Computed values

Calculations on MoReS₃Se [Pmm2, No. 25] (-1.6% biaxial strain parallel to (010)) with optB88-vdW yield an electronic DOS in a window of about ±0.4 eV centered on the Fermi energy of 0.406 states/eV per atom.
With DFT-PBE, we obtain for N₂NbTa [Pmm2, No. 25] (+2% biaxial strain parallel to (010)) (remark: doubtful) an electronic DOS in a window of about ±0.2 eV centered on the Fermi energy of 0.052 states/eV per atom.
With DFT-HSE06, we obtain for GeHfO₄ [P4/mmm, No. 123] a theoretical VBM–CBM gap of 0.57 eV.
With SevenNet-0 (machine-learned potential), we obtain for Mg₂O₃Zn [P-3m1, No. 164] (under uniaxial strain of -3% in the [0001] direction, other dimensions fixed) (remark: without LO-TO splitting) a highest optical phonon frequency at Γ of 617 cm⁻¹.
With DFT-PBEsol, we obtain for thortveitite-type In₂O₇Si₂ (lattice parameters set to In₂Ge₂O₇ values) a nearest-neighbor distance averaged over all atoms of 1.758 Å and a mean Si-site bond distance (CN = 4) of 1.664 Å.
With PET-OMat-S (machine-learned potential), we obtain for CGe₇Pb₂Si₆ [P3m1, No. 156] a c44 of 21.45 GPa.
Calculations on O₃SiZn [C2/m, No. 12] (-2.4% biaxial strain parallel to (010)) with rigid-ion Morse (force field) (remark: doubtful: it relaxed to a cell whose proportions differ from the given one's by over 8%) yield a mean atomic volume of 10.5 Å^3/atom. In experiments on unstrained O3SiZn (C2/c), the volume is 11.05 Å³/atom (diffraction).
Calculations on an atomically thin sheet of Se₂SnTe₂Zr (-3% in-plane biaxial strain) with DFT-PBE (remark: doubtful) yield an electron work function of 5.31 eV.
Calculations on Mn₃SiTi₂ [P6₃/mmc, No. 194] with DFT-PBE yield a magnetic moment of 0.00 μ_B/atom.
Calculations on CdMnSe₂ [P-3m1, No. 164] with DFT-PBEsol (remark: not the ground state) yield a maximum site-projected spin moment of 4.119 μB.
With SevenNet-0+D3(BJ) (machine-learned potential), we obtain for Se₅Te₃W₄ [P3m1, No. 156] an E_form of -0.44 eV per atom.
With PBE+D2, we obtain for an atomically thin sheet of InS (+1.6% in-plane uniaxial strain perpendicular to the shortest lattice vector, other dimensions fixed) (remark: doubtful) a directional harmonic mean hole mass ⟨1/mh*⟩⁻¹ of 3.443 mₑ.
Calculations on O₈Si₃Sn [C2, No. 5] with DFT-PBE yield a mean Sn-site bond distance (CN = 4) of 1.952 Å.
Calculations on HfMoN₂ [P-6m2, No. 187] with r2SCAN+rVV10 yield an electronic DOS in a window of about ±0.2 eV centered on the Fermi energy of 0.560 states/eV per atom and an average band velocity magnitude at EF of 2.818 10⁵ m/s.
Calculations on CdSn2O5 [Cmcm] (-3% biaxial strain in the (001) plane) with PET-OMat-S (machine-learned potential) yield a mean atomic volume of 14.2 Å^3/atom.
With DFT-PBEsol, we obtain for HfNb7N8 [P2/m] an electronic DOS in a window of about ±0.4 eV centered on the Fermi energy of 0.403 states/eV per atom.